DFT results

hexagonal Ti₃V₂Si₃ (space group P6₃/mcm, No. 193), +1.5% (10-10) biaxial strain | PBE | cell volume per atom: 14.7 Å³ per atom
trigonal Sn₃SiGe₄ (space group P3m1, No. 156), -2.4% (11-20) biaxial strain | PBE0 (remark: doubtful: the step to a band edge, which was taken from another method's bands, may not hold here) | calculated direct band gap: 0.947 eV
RbFeZr2O6 (space group Amm2) | r2SCAN (remark: not the ground state; doubtful) | CBM effective mass: 5.33 m0
WHfSe2Te2 (space group P-6m2), +2% uniaxial strain along [11-20] | PBE+D3(BJ) | cell volume per atom: 22.9 Å³ per atom
hexagonal AuInO₂ (space group P6₃/mmc, No. 194), uniaxially strained by -1.2% along [11-20] | PET-OMat-S (machine-learned potential) | cell volume per atom: 15.3 Å³ per atom
Ruddlesden-Popper Ba2PbO4 (space group I4/mmm) | HSE06@PBE | calculated direct band gap: 2.883 eV
rhombohedral MnCo₄ (space group R-3m, No. 166) | PBEsol (remark: doubtful) | volumetric mass density: 9.490 g/cm³ | mean NN distance: 2.419 Å | cell length a: 2.432 Å | cell length c: 29.78 Å | avg. NN distance at the Co site (12 neighbors): 2.435 Å
monoclinic PbZnS₂ (space group Cm, No. 8), +0.75% (010) biaxial strain | LDA | calculated VBM–CBM gap: 0.91 eV
cubic SrVO₃, alternating spin-up and spin-down (110) planes | PBEsol | electronic density of states near the Fermi level (within about 0.4 eV): 0.328 states/eV per atom | energy relative to the ferromagnetically initialized configuration: -12.43 meV per V atom
monoclinic CoNi₇SiGe₇ (space group Cm, No. 8) | PBEsol | cell length a: 10.59 Å | unit cell dimension b: 6.769 Å | cell length c: 5.757 Å | volumetric mass density: 8.098 g/cm³ | mean NN distance: 2.313 Å | conventional unit-cell parameter β: 90.04 °
orthorhombic W₂MoSi₆ (space group C222, No. 21), +2.4% (100) biaxial strain | PET-OMat-S (machine-learned potential) | cell volume per atom: 14.1 Å³ per atom
trigonal TiSiC₂ (space group P3m1, No. 156), P = 12 GPa | PBE | lowest optical-branch frequency at the BZ center (negative for an imaginary mode): 77.85 cm⁻¹ | average high-frequency dielectric constant: 12.62 | polarization-averaged long-wavelength refractive index: 3.553
tetragonal LaNbO₄ (space group P-4m2, No. 115) | PBE | ΔEf: -2.79 eV atom⁻¹
hexagonal HfZrN₂ (space group P-6m2, No. 187), uniaxial [0001] strain of +3.6%, laterally clamped | PBE | mean NN distance: 2.307 Å | minimum first-shell distance around N: 2.298 Å | longest N–X distance (X = first-shell neighbor): 2.332 Å
trigonal Cd₇ZnTe₈ (space group P3m1, No. 156) | Stillinger-Weber (force field) | C44: 17.50 GPa | νH: 0.304 | longitudinal wave speed cL in a polycrystal: 3.476 km s⁻¹ | S-wave velocity of the polycrystalline material: 1.845 km s⁻¹ | θD from elastic constants: 191.0 K
orthorhombic NdPrCo₁₀ (space group Pmmm, No. 47) | PBE | ΔEf: -0.02 eV atom⁻¹
rhombohedral Sc₄InN₅ (space group R-3m, No. 166) | MACE-MPA-0 (machine-learned potential) | VRH shear modulus G: 127.4 GPa | E_VRH: 310.3 GPa | C11: 391.4 GPa | C12: 104.0 GPa | C13: 82.13 GPa | C33: 337.4 GPa
rhombohedral Sr₂NH (space group R-3m, No. 166), using the Sr₂NF cell parameters | PBE+D4 | calculated direct band gap: 1.794 eV
hexagonal NbMoCo₆ (space group P-6m2, No. 187), uniaxially strained by -2.25% along [0001] | PBEsol | electronic density of states near the Fermi level (within about 0.2 eV): 1.010 states/eV per atom | spin polarisation of the electronic states near the Fermi level: 4.35 % | largest local magnetic moment (spin contribution): 0.087 Bohr magnetons
δ-AuSn (space group P63/mmc) | r2SCAN | cell volume per atom: 23.0 Å³ per atom; vs experimental value: volume 22.35 Å³/atom (diffraction)
rhombohedral InGa₂AlO₆ (space group R3, No. 146) | MACE-MPA-0 (machine-learned potential) | incompressibility: 184 GPa
monoclinic FeCo₃B₄ (space group Cm, No. 8) | MACE-MPA-0 (machine-learned potential) | cell volume per atom: 7.8 Å³ per atom
tetragonal Be₁₂V (space group I4/mmm, No. 139), +0.5% (001) biaxial strain | PET-OMat-S (machine-learned potential) | E_strain: 0.418 meV per atom | average in-plane normal stress (+ tensile, − compressive): 1.601 GPa
TaNbN2 (space group P-6m2), at 3 GPa | PBEsol | cell length a: 2.944 Å | cell length c: 5.520 Å | volumetric mass density: 12.10 g/cm³ | mean NN distance: 2.188 Å
monoclinic Fe₂Ga₃Al₃ (space group P2/m, No. 10) | PBE | minimum first-shell distance around Fe: 2.369 Å | longest Fe–X distance (X = first-shell neighbor): 2.769 Å
hexagonal GeSb₄Te₇ (space group P-3m1, No. 164) | LDA | cell volume per atom: 29.5 Å³ per atom
hexagonal NiPt (space group P-6m2, No. 187) | r2SCAN | electronic density of states near the Fermi level (within about 0.2 eV): 1.194 states/eV per atom | average Fermi velocity: 3.062 10⁵ m/s | spin polarisation of the electronic states near the Fermi level: -70.28 % | largest local magnetic moment (spin contribution): 0.889 Bohr magnetons; vs experimental value: Ni0.5Pt0.5 (alloy, Fm-3m): ordered moment 0.28 μB (for Ni, magnetic diffuse neutron scattering)
fcc Ir | r2SCAN | electronic density of states near the Fermi level (within about 0.2 eV): 0.873 states/eV per atom | average Fermi velocity: 8.242 10⁵ m/s | VRH shear modulus G: 232.8 GPa | E_VRH: 576.0 GPa | C11: 621.0 GPa | C12: 236.9 GPa; vs experimental value: shear modulus 217 GPa, Young's modulus 528 GPa (fcc), C11 580 GPa (fcc, 298 K), C12 242 GPa (single crystal, 300 K)
rhombohedral LaGaO3 (space group R-3c) | r2SCAN+D4 | CBM effective mass: 0.49 m0
vacancy-ordered double perovskite Rb₂SnBr₆ (space group Fm-3m, No. 225) | GLLB-SC (remark: doubtful) | hole effective mass (harmonic mean over directions): 1.322 m0
Cd3Be3SSe5 (space group P3m1) | PBE | hole effective mass (harmonic mean over directions): 0.416 m0 | VRH shear modulus G: 22.79 GPa | E_VRH: 60.13 GPa | C11: 79.21 GPa | C12: 37.03 GPa
monoclinic MoSeTe (space group C2/m, No. 12) | HSE06 | calculated VBM–CBM gap: 1.18 eV